Rb3NbO8 (I-42m): theory against experiment

### Lattice constant c
| source | value | notes |
|---|---|---|
| GGA-PBEsol | 7.947 Å | calculated |
| GGA-PBE | 8.264 Å | calculated |
| HSE | 8.177 Å | calculated |
| r²SCAN | 7.963 Å | calculated |
| experiment | 8.063 Å | single crystal, single-crystal X-ray diffraction |

### Highest zone-center phonon (calculated without LO-TO splitting)
| source | value | notes |
|---|---|---|
| GGA-PBE | 881.9 cm⁻¹ | calculated |
| r2SCANh | 941 cm⁻¹ | calculated |
| r²SCAN | 910 cm⁻¹ | calculated |
| GGA-PBEsol | 911.4 cm⁻¹ | calculated |
| experiment | 838 cm⁻¹ | powder, Raman |

### Lattice constant a
| source | value | notes |
|---|---|---|
| r²SCAN | 7.099 Å | calculated |
| HSE | 7.117 Å | calculated |
| GGA-PBEsol | 7.058 Å | calculated |
| GGA-PBE | 7.182 Å | calculated |
| experiment | 7.061 Å | single crystal, single-crystal X-ray diffraction |